{"compound": "orthorhombic Al₂SeS", "space_group": "Pmn2₁", "method": "PBE", "maximum distance from Se to its first-shell neighbors [angstrom]": 2.465}
{"compound": "CsCl-type MgSc", "system": "+1.6% strain along the [110] axis, no transverse cell relaxation", "method": "PBE", "density of states within about 0.2 eV of the Fermi energy [states/eV per atom]": 1.248, "average Fermi velocity [10⁵ m/s]": 3.174, "total energy per atom referenced to zero strain [meV per atom]": 1.783, "uniaxial tensile stress (negative in compression) [GPa]": 1.628}
{"compound": "orthorhombic yttrium manganese antimonide (YMnSb)", "space_group": "Pnma", "method": "PBE", "lattice parameter a [angstrom]": 7.462, "length of lattice vector b [angstrom]": 4.280, "c lattice constant [angstrom]": 8.324}
{"compound": "trigonal indium aluminum nitride (In₅AlN₆)", "space_group": "P3m1", "method": "PBEsol+D3", "remark": "doubtful: so small a gap may close between the k-points", "theoretical electronic band gap [eV]": 0.09}
{"compound": "rhombohedral gallium aluminum arsenide (GaAl₄As₅)", "space_group": "R3m", "system": "+2.4% strain along the [0001] axis, no transverse cell relaxation", "method": "PBEsol", "average nearest-neighbor distance [angstrom]": 2.472, "d_min(As–first shell) [angstrom]": 2.471, "maximum distance from As to its first-shell neighbors [angstrom]": 2.500}
{"compound": "hexagonal molybdenum chromium boride (MoCrB₄)", "space_group": "P6/mmm", "system": "+0.75% strain applied along the [1-100] axis", "method": "PBE", "net magnetic moment μ [μ_B/atom]": 0.00}
{"compound": "tetragonal Ni-Co-Al compound NiCoAl₂", "space_group": "P4/mmm", "system": "cell parameters taken from RuCoAl₂", "method": "PBEsol", "net magnetic moment μ [μ_B/atom]": 0.13}
{"compound": "rutile SnO₂", "system": "+1% biaxial strain parallel to (001)", "method": "PBE+D3", "mean atomic volume [A^3/atom]": 12.8, "expt.": "unstrained SnO2 (P42/mnm): volume 11.91 Å³/atom (diffraction)"}
{"compound": "rhombohedral aluminum hydride (AlH₃)", "space_group": "R-3c", "system": "+2% strain applied along the [0001] axis", "method": "LDA", "lowest optical phonon frequency at Γ (imaginary shown as negative) [cm-1]": 267.1}
{"compound": "triclinic calcium carbide (CaC₂)", "space_group": "P-1", "system": "P-1 (form 1) before relaxation", "method": "PET-OMat-S (machine-learned potential)", "formation energy per atom [eV/atom]": -0.08, "expt.": "CaC2 (I4/mmm): formation enthalpy -62.7 kJ/mol (298 K)"}
{"compound": "hexagonal K₃Bi", "space_group": "P6₃/mmc", "system": "cell parameters taken from K₃Sb", "method": "PBE", "theoretical electronic band gap [eV]": 0.15}
{"compound": "rhombohedral Zn₂SnGeO₆", "space_group": "R3", "system": "+3% biaxial strain parallel to (0001)", "method": "PBE", "mean atomic volume [A^3/atom]": 11.2}
{"compound": "trigonal Si₃GeSn₂", "space_group": "P3m1", "method": "PET-OMat-S (machine-learned potential)", "formation energy per atom [eV/atom]": 0.18}
{"compound": "tetragonal Nb-W-Re compound NbW₂Re", "space_group": "P4mm", "method": "PET-OMat-S (machine-learned potential)", "mean atomic volume [A^3/atom]": 16.4}
{"compound": "rhombohedral magnesium cadmium zinc sulfide (MgCd₂Zn₂S₅)", "space_group": "R3m", "method": "HSE06+D3(BJ)-ATM", "theoretical electronic band gap [eV]": 2.60}
{"compound": "orthorhombic GeSiO₃", "space_group": "Amm2", "method": "PBE", "lowest optical phonon frequency at Γ (imaginary shown as negative) [cm-1]": -61.25, "direction-averaged optical dielectric constant": 4.563, "long-wavelength refractive index n∞ averaged over polarisation directions": 2.136}
{"compound": "tetragonal calcium aluminum hafnium oxide (CaAl₂HfO₆)", "space_group": "P4/mmm", "method": "rev-vdW-DF2", "electron band mass [mₑ]": 0.56}
{"compound": "rocksalt AgCl", "space_group": "Fm-3m", "system": "+1% biaxial strain parallel to (001)", "method": "PBEsol", "electron band mass [mₑ]": 0.25, "expt.": "unstrained AgCl (Fm-3m): electron mass 0.431 m_e (polaron mass, cyclotron resonance)"}
{"compound": "orthorhombic Fe-Co-Pt-Ni compound Fe₂CoPt₂Ni₃", "space_group": "Pmm2", "method": "r2SCAN", "net magnetic moment μ [μ_B/atom]": 1.38}
{"compound": "orthorhombic AuTe₂I", "space_group": "Pmma", "system": "+1.5% biaxial strain parallel to (010)", "method": "PBE+D3(BJ)", "remark": "doubtful", "density of states within about 0.2 eV of the Fermi energy [states/eV per atom]": 0.104}
{"compound": "rhombohedral mercury zinc telluride (HgZnTe₂)", "space_group": "R3m", "system": "+2.4% biaxial strain parallel to (0001)", "method": "PET-MAD-S 1.6 (machine-learned potential)", "total energy per atom referenced to zero strain [meV per atom]": 8.404, "average in-plane stress (σxx + σyy)/2 (tensile > 0) [GPa]": 1.742}
{"compound": "trigonal Mo-Pt compound Mo₂Pt₃", "space_group": "P-3m1", "method": "PBE", "theoretical electronic band gap [eV]": 0.00}
{"compound": "orthorhombic cesium yttrium cadmium selenide (CsYCdSe₃)", "space_group": "Cmcm", "system": "+1.2% shear, axes [010] and [001]", "method": "PBEsol", "average nearest-neighbor distance [angstrom]": 2.816, "d_min(Cd–first shell) [angstrom]": 2.588, "maximum distance from Cd to its first-shell neighbors [angstrom]": 2.660}
{"compound": "orthorhombic cesium niobium tungsten oxide (CsNbWO₆)", "space_group": "Imma", "method": "LDA", "electron band mass [mₑ]": 0.73}